First-principles data

Compound; Space group; Case; experimental value; Method; Remark; Result
Ba2MgInZn2Ga4; C222, no. 21; -; -; HISS; -; volume 23.8 Å³/atom
ordered In0.75Al0.25P; I-42m, no. 121; -2.4% biaxial strain in the (100) plane, other dimensions held; In0.75Al0.25P (alloy, P63mc): band gap = 2.05 eV (nanostructure, 300 K, cathodoluminescence); HISS+SOC; -; calculated smallest direct gap 2.526 eV
Ti2Ta3WC3; P3m1, no. 156; -; -; HSE06; -; volume 13.1 Å³/atom
GaAl5As6; C222; on the lattice of GaAl5P6; -; M08-HX; -; calculated smallest direct gap 3.847 eV
YSc2Ga3N6; P-3m1, no. 164; -; -; r2SCAN+rVV10; -; hole mass (harmonic mean over directions) 0.555 m_e
LaTiAs; P4/nmm, no. 129; -; -; SCAN; -; energy of formation -1.04 eV/atom
BaTiF6; Fm-3m, no. 225; -; -; PBEsol; -; volume 21.9 Å³/atom
Ag2NaTa3O9; P-3m1, no. 164; -; -; MACE-MPA-0+D3(BJ) (machine-learned potential); -; "elastic constant C44 123.1 GPa; Poisson's ratio (Hill average) 0.298; longitudinal speed of sound in a polycrystal 6.299 km/s; transverse speed of sound in a polycrystal 3.377 km/s; elastic Debye temperature 482.5 K"
CsSrCO3F; P-6m2; -; -; r2SCAN+D4; -; "lowest optical phonon at the zone centre (negative if imaginary) 91.39 cm⁻¹; mean electronic relative permittivity 2.455; long-wavelength refractive index (mean over directions) 1.567; birefringence (extraordinary less ordinary index) -0.098"
alpha-cristobalite SiO2; -; -; "refractive index = 1.487 (low-cristobalite, at 589 nm, 298 K, synthetic, mean index, white light, immersion); SiO2 (α-quartz, P3121): exciton binding energy = 0.6 eV (single crystal, approximate, absorption edge minus first exciton peak)"; HSE06+BSE; -; "binding energy of the lowest direct exciton 1.204 eV; refractive index at 589 nm with excitons 1.551"
In3As2; P-3m1, no. 164; -; -; SOGGA11; -; lowest optical phonon at the zone centre (negative if imaginary) 65.31 cm⁻¹
CrAs2; Pnnm, no. 58; -; -; PBEsol; not the ground state; lowest optical phonon at the zone centre (negative if imaginary) 74.36 cm⁻¹
Mg2TiAl; F222, no. 22; -; -; LDA; -; net moment 0.00 μB/atom
WGe5C6; C222, no. 21; at 12 GPa; -; HSE06; -; calculated band gap 0.00 eV
InGaB2As3Sb; Cm, no. 8; -; -; r2SCAN; -; energy of formation 0.04 eV/atom
Ti2TaMo3; P3m1, no. 156; -; -; LDA; doubtful: it includes the strain energy of another functional's geometry; energy of formation -0.10 eV/atom